r²SCAN+rVV10 run on CuC2H4SI (P-1) finished: bulk modulus = 17 GPa
DFT-r2SCAN run on orthorhombic Ta2Ge (Pnma), (112)-oriented surface finished: work function φ = 4.39 eV
DFT-r2SCAN run on tetragonal Sc5GeTe4 (I4/m), neutral missing Te atom, Te-rich conditions finished: formation energy E_f = 3.84 eV
the study of a defect (r²SCAN, against HSE06's band edges, with one trapped carrier's self-interaction removed) run on geikielite (MgTiO3) (R-3), Ga on Ti's site finished: defect formation enthalpy at mid-gap E_F under the growth conditions most favourable to the defect = 0.68 eV
DFT-HSE06 run on monoclinic SrSiN2 (P2_1/c) finished: volume = 13.8 Å^3/atom [lab value: volume = 13.71 Å³/atom (150 K, diffraction)]
band alignment (HSE06, as a correction to r²SCAN+rVV10) run on hexagonal AlSe (P6_3/mmc), (0001)-oriented surface finished: HER driving force of conduction-band electrons at pH 7 from HSE06 = 0.05 eV, depth of the valence band edge below the water oxidation level at pH 7 with the HSE06 hybrid functional = 0.34 eV, lower of the HER and OER driving forces at pH 7 for the most stable facet (HSE06) = 0.05 eV
DFT-r2SCAN run on rhombohedral BaSnF6 (R-3) finished: magnetic moment per atom = 0.00 μB/atom
DFT-r2SCAN run on KMnF4 (P21/c) finished: ΔE_f = -3.01 eV atom⁻¹
r²SCAN+D4 run on trigonal SiAs4Te7 (P-3m1) finished: ΔE_f = 0.05 eV atom⁻¹
DFT-r2SCAN run on orthorhombic Sr3Pt2Zn3 (Cmcm), (001)-oriented surface finished: surface formation energy = 0.68 J/m^2
evGW0 from r²SCAN run on rhombohedral Sn2O3 (R-3) finished: evGW0 direct band gap = 4.43 eV
DFT-r2SCAN run on Pd5Ga3 (Pbam) finished: ΔE_f = -0.64 eV atom⁻¹
DFT-r2SCAN run on orthorhombic BaCu2Se2, (210)-oriented surface finished: VBM depth below vacuum = 4.07 eV
the study of a defect in HSE06 (with r²SCAN's lattice and size correction) run on Sr2GeO4 (Pna21), interstitial Cu finished: E_C − E_D (HSE06) = 1.29 eV, E_A − E_VBM of the defect (HSE06) = 4.19 eV, deepest defect transition level measured from the nearer of the VBM and CBM (HSE06) = 1.75 eV
DFT-r2SCAN run on monoclinic CuCdAuSiSe2S2 (P2_1), (100)-oriented surface (remark: on (100), next to Au) finished: E_a(H2(g) dissociative adsorption, r2SCAN) = 0.849 eV, r2SCAN final-state (FS) energy of H2 split into neighbouring adsorbates = 0.57 eV, H2 dissociation TS energy (r2SCAN) = 0.85 eV
DFT-r2SCAN run on cubic Sc4RuCu3 (Im-3m) finished: weighted surface energy of the Wulff shape = 1.53 J/m^2, flatness of the minimum-surface-energy crystal shape = 1, elongation of the Wulff polyhedron = 1, sphericity of the Wulff shape = 0.95, energy of formation for a particle 5 nanometres in size = -0.161 eV atom⁻¹
r²SCAN+U run on orthorhombic Ni5MnO4(BO3)2 (Pnma) finished: magnetic moment per atom = 0.00 μB/atom
DFT-r2SCAN run on Sr2YTaO6 (I4/m) finished: ΔE_f = -3.46 eV atom⁻¹
DFT-r2SCAN run on monoclinic Li2ZrO3 finished: volume = 10.1 Å^3/atom
r²SCAN+rVV10 run on tetragonal PrSF (P4/nmm) finished: bulk modulus = 109 GPa
DFT-r2SCAN run on tetragonal Rh3SnB (I4/mcm) finished: crystallographic density D_x = 10.45 g/cm³, energy relative to the most stable decomposition products = -1 meV/atom, cohesive energy per atom = 5.60 eV atom⁻¹, Fermi-level density of states = 0.27 per eV per atom
DFT-r2SCAN run on trigonal Hf3OsCu2 (P-3m1) finished: bulk modulus = 165 GPa
derived from a search for surface states (r²SCAN+rVV10) run on chalcopyrite CuBS2 finished: semi-local surface gap normalised to the bulk value, E_g,surf/E_g,bulk = 79 %
DFT-r2SCAN run on hexagonal W2N (P6_3/mmc), Cr in dilute solid solution finished: solution energy of Cr relative to its pure element = -0.03 eV, E_sol(Cr) at the solubility limit = 0.73 eV, lattice volume change per dissolved chromium atom = -2.8 Å3